First-principles data

molybdenum nitride MoN (P63/mmc, hexagonal), (10-10)-plane biaxial strain: +1.6%, cell clamped out of plane
functional: DFT-r2SCAN
DOS near EF (about ±0.2 eV): 0.387 states/eV per atom

Hg4SSe2Te (Pm, monoclinic)
functional: Stillinger-Weber (force field)
Voigt–Reuss–Hill shear modulus: 18.06 GPa
VRH-averaged elastic modulus E: 48.57 GPa

intermetallic AuCuSn2 (R-3, rhombohedral), biaxially strained by +1% in the (0001) plane
functional: PW91
cell volume per atom: 22 Å^3/atom

tantalum selenide TaSe2, free-standing 2D crystal, keeping the TaS2 lattice
functional: DFT-PBEsol
average nearest-neighbor distance ⟨dNN⟩: 2.571 angstrom
thickness d from the bottommost to the topmost atom: 3.412 angstrom
average nearest-neighbor distance at the 3-coordinate Se site: 2.571 angstrom

GeSi2N4 (Imma), -1.6% biaxial strain in the (001) plane
functional: GFN1-xTB (tight binding)
electron effective mass: 0.34 mₑ

rock-salt NaCl (Fm-3m), at 3 GPa
functional: DFT-r2SCAN
cell parameter a: 5.425 angstrom
mass density: 2.432 g/cm3
average nearest-neighbor distance ⟨dNN⟩: 2.712 angstrom
min. Na–1NN distance: 2.712 angstrom
longest Na–X distance (X = first-shell neighbor): 2.712 angstrom
dilatation ΔV/V: -8.421 %
expt.: NaCl (Fm-3m) at ambient pressure: a = 5.64 Å (298 K); NaCl (rock salt, Fm-3m) at ambient pressure: density 2.17 g/cm³

Sr2Sn2Se3Te3 (Cm)
functional: MACE-MPA-0 (machine-learned potential)
remark: doubtful: it relaxed to a cell whose proportions differ from the given one's by over 8%; without LO-TO splitting
highest-frequency Γ mode without LO–TO splitting: 207 cm-1

Sr2HfRuO6 (I4/m)
functional: MACE-MPA-0 (machine-learned potential)
cell volume per atom: 13 Å^3/atom